When potassium fluoroselenite in No. 11 (-0.8% strain applied along the [100] axis) is calculated with DFT (PBEsol) (remark: without LO-TO splitting), the highest Γ-point phonon frequency is 880 cm⁻¹.
When MgCdHg2Se4 in I-42m (+1.6% uniaxial strain along [100]) is calculated with PBE0 (remark: without LO-TO splitting), the highest Γ-point phonon frequency is 271 cm⁻¹.
We ran HSE06 hybrid DFT on Mg2NiAu4 in No. 139 and found that its lowest ω_opt(Γ) (< 0 if imaginary) is 24.27 cm⁻¹.
When Lu3N2 in No. 166 is calculated with HSE06 hybrid DFT, the calculated E_g is 0.00 eV.
When B2 ScIr in No. 221 is calculated with DFT (PBEsol), the Hill shear modulus is 63.52 GPa, the Hill-averaged Young's modulus is 170.9 GPa, the C11 is 233.5 GPa, the C12 is 158.8 GPa, the C44 is 90.69 GPa and the isotropic Poisson ratio (VRH) is 0.345.
We ran r²SCAN+D3(BJ) on ZnGa2SiO6 in P-3m1 (on the lattice of ZnGa2GeO6) and found that its mean nearest-neighbour distance is 1.867 Å and its mean distance d_avg of the 6 nearest atoms from the Si site is 1.917 Å.
We ran AM05 on ZrPtGe in No. 216 and found that its harmonic mean of the directional hole effective masses is 0.388 m_e.
When InAlSb2 in No. 160 (+1.6% strain applied along the [11-20] axis) is calculated with r2SCAN meta-GGA, the lowest ω_opt(Γ) (< 0 if imaginary) is 30.85 cm⁻¹.
We ran HSE06 hybrid DFT on Ag2CuAl in No. 47 and found that its average volume per atom is 15.5 Å3/atom.
We ran DFT-LDA on MgCu2Al3 in No. 123 and found that its average volume per atom is 14.4 Å3/atom.
We ran DFT (PBEsol) on NbNi6Ga in No. 123 and found that its lattice parameter along the a axis is 3.588 Å, its c-axis length is 7.101 Å, its D_calc is 9.353 g cm⁻³ and its mean nearest-neighbour distance is 2.515 Å.
We ran BLYP on PdNi2In in No. 123 and found that its net magnetic moment μ is 0.16 μB/atom.
We ran r2SCAN meta-GGA on Ti6O in No. 162 (+2.4% strain applied along the [0001] axis) and found that its lowest ω_opt(Γ) (< 0 if imaginary) is 148.4 cm⁻¹.
We ran TM on MgHg2SSe2 in No. 36 (remark: doubtful: it includes the strain energy of another functional's geometry) and found that its enthalpy of formation is -0.52 eV per atom.
We ran DFT (PBEsol) on NaAgO2 in No. 12 and found that its lowest ω_opt(Γ) (< 0 if imaginary) is 134.5 cm⁻¹, its average κ_L at 300 K is 14.60 W m-1 K-1 and its κ_l,avg (300 K, no isotope scattering) is 14.68 W m-1 K-1.
We ran r2SCAN meta-GGA on Ti3Ru4Cu in No. 47 (with the lattice vectors of Ti3Ru4Al) and found that its mean nearest-neighbour distance is 2.606 Å and its mean distance d_avg of the 8 nearest atoms from the Cu site is 2.639 Å.
When KRb3Ag4Se4 in No. 107 (+1.8% shear, axes [001] and [110]) is calculated with r2SCAN meta-GGA, the lowest ω_opt(Γ) (< 0 if imaginary) is 29.84 cm⁻¹.
When CsRbMg2As2 in No. 99 is calculated with DFT (PBEsol), the lowest ω_opt(Γ) (< 0 if imaginary) is 62.53 cm⁻¹.
When Pb3SnS3Se in No. 160 is calculated with PET-OMAD-S (machine-learned potential), the lowest ω_opt(Γ) (< 0 if imaginary) is 34.28 cm⁻¹.
We ran vdW-DF3-opt1 on Pb2Cd2S3Te in No. 6 (+4.5% strain applied along the [010] axis) and found that its E(ε) − E(0) is 5.641 meV atom⁻¹ and its σ (uniaxial, tension positive) is 1.364 GPa.
As measured, GeS2 (I-42d) has a volume of 22.88 Å³/atom (diffraction). We ran PET-OMAD-S+D3(BJ) (machine-learned potential) on germanium disulphide in No. 137 and found that its average volume per atom is 20.5 Å3/atom.
When Sr2Ni2In3Sn3 in No. 5 is calculated with MACE-MPA-0 (machine-learned potential), the transverse sound velocity v_t of the polycrystalline aggregate is 1.825 km/s and the Debye temperature (elastic) is 207.5 K.
When Ba2Zr2AsP in No. 74 is calculated with r2SCAN meta-GGA, the enthalpy of formation is -1.03 eV per atom.
We ran HSE06 hybrid DFT on NiRu3 in No. 12 (remark: without LO-TO splitting) and found that its highest Γ-point phonon frequency is 242 cm⁻¹.